Experiment gives LaSi (Pnma) a volume of 25.16 Å³/atom (diffraction).
Task: estimate the r²SCAN+rVV10 result for LaSi (lanthanum monosilicide) (space group No. 63).
Answer: volume 25.7 Å³ per atom

Q: What does hybrid DFT (HSE06) give for Na₂SrGeSb₂(PO₄)₆ (space group No. 15)?
A: The calculated band gap is 5.09 eV.

Q: What does DFT (r2SCAN) give for TaMnAl₆ (space group No. 123)?
A: The bulk modulus is 123 GPa.

Task: estimate the DFT (r2SCAN) result for WReBe₃Si(10-10) (space group No. 186).
Answer: work function 4.98 eV

Q: What does DFT (r2SCAN) give for Cd₅Be₂O₇ (space group No. 9)?
A: The formation energy is -1.64 eV per atom.

Task: estimate the DFT (r2SCAN) result for Rb₂CdSiTe₄ (space group No. 121).
Answer: calculated band gap 1.55 eV

Q: What does DFT (r2SCAN) give for NbMnCo₂(110) (space group No. 123)?
A: The surface energy is 2.48 J/m².

Q: What does hybrid DFT (HSE06) give for TlInS2 (space group C2/c)?
A: The energy above competing phases is -34 meV/atom.

Q: What does DFT (r2SCAN) give for TaO(AsO₄) (space group No. 15)?
A: The magnetic moment is 0.00 μB per atom.

Q: What does r²SCAN+rVV10 give for Na3SeS2 (space group P321)?
A: The density is 2.56 g/cm³, the energy above competing phases is 18 meV/atom and the cohesive energy is 3.03 eV/atom.

Task: estimate the DFT (PBEsol) result for K₂Co₃Ga₁₃(001) (space group No. 51) (ISPIN = 1).
Answer: work function 1.94 eV

Q: What does DFT (r2SCAN) give for Y₆Co₂Zn (space group No. 71)?
A: The bulk modulus is 53 GPa.

Task: estimate the DD-r²SCANH with spin-orbit coupling result for CaCdIn₄Se₄S₄ (space group No. 216).
Answer: excess of the least direct gap over the band gap by DD-r2SCANH 0.00 eV

Task: estimate the HSEsol result for Cs₇LiPt₄Br₈Cl₁₆ (space group No. 35).
Answer: calculated band gap 2.82 eV

Q: What does DFT (r2SCAN) give for Lu₈Si₄O₁₉(O₂) (space group No. 1)?
A: The shear modulus is 65 GPa and the Young's modulus is 166 GPa.

Task: estimate the DFT (r2SCAN) result for the (01-11) surface of Hf3Pd2CuInSn2 (space group P3m1).
Answer: surface energy 1.73 J/m²